First-principles data

SrCa2SSe2 (No. 71), -3.6% biaxial strain in the (001) plane; GW (G₀W₀@r2SCAN); calculated direct band gap: 4.052 eV
NaInSnO4 (No. 82), on the lattice of NaInGeO4; DFT-PBEsol; calculated direct band gap: 1.908 eV
La3CuSnSe7 (No. 173), -3% uniaxial strain along [11-20]; hybrid DFT (HSE06); calculated direct band gap: 2.150 eV
chalcopyrite ZnSiAs2 (I-42d); DD-RSH-CAM; calculated direct band gap: 1.701 eV [measured: smallest direct gap 2.13 eV (chalcopyrite, 298 K)]
ScAlTa2O8 (No. 44); CAM-B3LYP; calculated direct band gap: 7.587 eV
rubidium bisulfide (RbHS) (No. 36), at 3 GPa; hybrid DFT (HSE06); calculated direct band gap: 5.018 eV
SrAgSCl (P4/nmm), -2.4% uniaxial strain along [001]; PBE0; calculated direct band gap: 2.846 eV
Cd2Zn4SOTe4 (C2); M05-2X; calculated direct band gap: 3.313 eV
Ga2SiTe (No. 122), -1% uniaxial strain along [001]; DFT (LDA); calculated direct band gap: 0.816 eV
SrThCl6 (No. 148); revTPSS; calculated direct band gap: 4.966 eV
Ga2AlN3 (No. 119), at 10 GPa; GW (G₀W₀@r2SCAN); calculated direct band gap: 4.430 eV [measured: Ga2AlN3 (alloy, P63mc): band gap 4.09 eV (film, photoluminescence peak)]
ScO2 (Immm); SOGGA11-X; calculated direct band gap: 7.226 eV
ordered Cd0.125Hg0.375Zn0.5Se (No. 156), on the lattice of CdHg3Zn4S8; GW (G₀W₀@r2SCAN); calculated direct band gap: 0.795 eV
baddeleyite-type NbNO; BLYP+U; calculated direct band gap: 1.723 eV [measured: NbNO (P21/c): band gap 2.1 eV (film)]
Cd3GeI8 (R-3m), -0.5% biaxial strain in the (0001) plane; rVV10; calculated direct band gap: 1.856 eV
Sr6SiGeO2 (Imm2), at 1 GPa; DFT-PBEsol (remark: doubtful: the gap is so narrow that the bands may be crossed or inverted); calculated direct band gap: 0.042 eV
Ge3O4 (P21/c), +1.5% uniaxial strain along [001], other dimensions held; hybrid DFT (HSE06); calculated direct band gap: 3.426 eV
Sr2SnS3Se (Ama2); PBEsol0+SOC; calculated direct band gap: 3.976 eV
Rb2TeBr3Cl3 (No. 8); HSE12; calculated direct band gap: 3.535 eV
ordered Cs0.5RbK0.5S (No. 115), +2.4% uniaxial strain along [100]; mTASK; calculated direct band gap: 5.820 eV
Sc2AlN3 (P-3m1); hybrid DFT (HSE06); calculated direct band gap: 3.026 eV
ordered Ba2ZnSb1.5P0.5 (No. 8); r2SCAN+rVV10; calculated direct band gap: 0.762 eV
zinc blende magnesium selenide, +2.4% biaxial strain in the (111) plane; DFT (LDA); calculated direct band gap: 2.108 eV [measured: unstrained MgSe (zinc blende, F-43m): band gap 4.05 eV (300 K)]
ordered In0.5Ga0.5P0.5As0.5 (No. 156), +1.6% biaxial strain in the (10-10) plane, other dimensions held; r2SCANh; calculated direct band gap: 0.726 eV